1. skippenite (Bi2Se2Te) (R-3m), Al substituting for Bi, 1 in 14: DD-r2SCANH calculated largest energy gap near the Fermi level 1.389 eV, calculated ε(lowest unoccupied) − ε(highest occupied) 1.389 eV [experiment: undoped Bi2Se2Te (alloy, R-3m): band gap = 0.25 eV (ARPES at 10-80 K)]